Computed values

crystal, space group, system, method, remark, result, measured
MoIrPt8, "P4/m, No. 83", -, MS-B86bl, -, D(E) averaged from about 0.4 eV below to about 0.4 eV above E_F 0.929 states/eV per atom, -
ordered Cd0.5Zn0.5Te, "I-42d, No. 122", -, evGW0@PBEsol, -, computed band gap E_g 1.8 eV, -
Sn2Sb2STe4, "P-3m1, No. 164", -, r2SCAN-L, -, computed band gap E_g 0.3 eV, -
Zr2VC2N, "P-3m1, No. 164", -, LDA (VWN), -, D(E) averaged from about 0.2 eV below to about 0.2 eV above E_F 0.240 states/eV per atom, -
AlBAs2, R3m, -, DFT (PBEsol), -, atomic volume 18 Å³ per atom, -
ZnAlBO4, I-4, -0.8% biaxial strain in the (001) plane, r2SCAN meta-GGA, -, atomic volume 10 Å³ per atom, -
Ag (silver), -, +1.5% biaxial strain parallel to (110), HSE06 hybrid DFT, -, D(E) averaged from about 0.2 eV below to about 0.2 eV above E_F 0.236 states/eV per atom; average v_F 16.14 10⁵ m/s, -
Hf4NiGe, "I422, No. 97", -, MACE-MPA-0 (machine-learned potential), -, atomic volume 19 Å³ per atom, -
ZnHgSeTe, "P3m1, No. 156", -, PBEsol+D3(BJ), doubtful: it includes the strain energy of another functional's geometry, ΔE_f -0.2 eV atom⁻¹, -
Ba4MgSe5, "R-3m, No. 166", -, r2SCAN meta-GGA, -, computed band gap E_g 2.2 eV, -
Mo3Rh5, "Amm2, No. 38", -, DFT (PBEsol), -, ΔE_f -0.2 eV atom⁻¹, -
ScZn2Al3, "P6/mmm, No. 191", -, r2SCAN meta-GGA, -, atomic volume 17 Å³ per atom, -
YCuTe2, "P-3m1, No. 164", -, HSE06 hybrid DFT, -, atomic volume 26 Å³ per atom, -
MoBiAs, "C2/m, No. 12", -, DFT-LDA, -, D(E) averaged from about 0.2 eV below to about 0.2 eV above E_F 0.615 states/eV per atom, -
Si2Te, "Cmcm, No. 63", at p = 8 GPa, r2SCAN+rVV10, -, min. optical phonon freq. at Γ (imag. as negative) 14.57 cm⁻¹, -
CsScTe2, "R3m, No. 160", -, PET-OMat-S+D3(BJ) (machine-learned potential), -, "min. optical phonon freq. at Γ (imag. as negative) 56.31 cm⁻¹; directionally averaged lattice thermal conductivity κ_L at 300 K 2.136 W/mK; phonon thermal conductivity κ_ph in the plane normal to c at 300 K 2.350 W/mK; c-axis lattice thermal conductivity at 300 K 1.709 W/mK; κ_l,avg (300 K, no isotope scattering) 2.151 W/mK", -
Cu2Pt, "Fd-3m, No. 227", -, rMS-RPBEl, -, ΔE_f 0.0 eV atom⁻¹, -
BaPbO3 (barium metaplumbate), "C2/m, No. 12", -, r2SCAN meta-GGA, -, min. optical phonon freq. at Γ (imag. as negative) 62.49 cm⁻¹; ⟨ε_∞⟩ 4.710; polarization-averaged long-wavelength refractive index 2.170, -
MoPdNi2Ge2, "P4mm, No. 99", "under uniaxial strain of -1.5% in the [001] direction, other dimensions fixed", r2SCAN meta-GGA, -, min. optical phonon freq. at Γ (imag. as negative) 101.5 cm⁻¹, -
Cd3Se2Te, "P3m1, No. 156", +3% biaxial strain parallel to (0001), HSE06 hybrid DFT, -, perpendicular strain ε_⊥ along the (0001) normal -2.418 %, -
LaCoO3 (lanthanum cobaltite), "Imma, No. 74", constrained to the LaAlO3 lattice, HSE06 hybrid DFT, doubtful, computed band gap E_g 2.6 eV, "unstrained LaCoO3 (R-3c): band gap 0.3 eV (at an unstated temperature, by optical conductivity)"
Na2Li2CaP2, "R-3m, No. 166", "under uniaxial strain of -2.4% in the [1-100] direction, other dimensions fixed", PET-OMAD-S+D3(BJ) (machine-learned potential), -, E(ε) − E(0) 3.393 meV/atom; axial stress under uniaxial loading (tensile positive) -2.610 GPa, -
SiP, P-3m1, +2% biaxial strain in the (0001) plane, r2SCAN+D3(BJ), -, a 3.590 Å; cell parameter along the c axis 7.467 Å; D_calc 2.353 g/cm3; mean nearest-neighbor separation 2.280 Å; shortest P nearest-neighbour distance 2.280 Å; largest P–ligand distance in the first coordination shell 2.280 Å, unstrained SiP (Cmc21): density 2.4 g/cm³ (powder)
RbHg2InSe4, I222, -, DFT-LDA, -, atomic volume 29 Å³ per atom, -
Ba2Ni2In, "R-3m, No. 166", at p = 2 GPa, DFT-LDA, -, D(E) averaged from about 0.2 eV below to about 0.2 eV above E_F 0.777 states/eV per atom, -
ordered Mg0.2Cd0.8Te, "I-4, No. 82", -, r2SCAN meta-GGA, -, "elastic modulus C33 50.78 GPa; elastic modulus C44 19.57 GPa; highest zone-center phonon frequency of the computed cell 242.0 cm⁻¹; Poisson's ratio (Hill) 0.343; speed of sound (longitudinal, polycrystalline) 3.319 km s⁻¹; isotropic aggregate V_S 1.623 km s⁻¹", -
CrAl2ScN, P4/mmm, on the lattice of CrFe2ScN, DFT (PBEsol), -, net magnetization 0.0 Bohr magnetons per atom, -
Li3Tl, "Fm-3m, No. 225", -, SOGGA, -, computed band gap E_g 0.0 eV, -
BaSr2CaS4, "P2/m, No. 10", -, AM05, doubtful, electron band mass 0.42 m_0, -
WO3 (tungsten trioxide), "Pm-3m, No. 221", +3.6% biaxial strain parallel to (111), DFT (PBEsol), -, E(ε) − E(0) 32.02 meV/atom; mean in-plane stress σ_∥ (positive = tensile) 10.44 GPa, -
BAl2N3, "Cc, No. 9", +2% biaxial strain parallel to (100), DFT (PBEsol), without LO-TO splitting, highest optical phonon frequency at Γ 837 cm⁻¹, -
WCrSi2C4, P3m1, -, rev-vdW-DF2, doubtful: it includes the strain energy of another functional's geometry, ΔE_f 0.2 eV atom⁻¹, -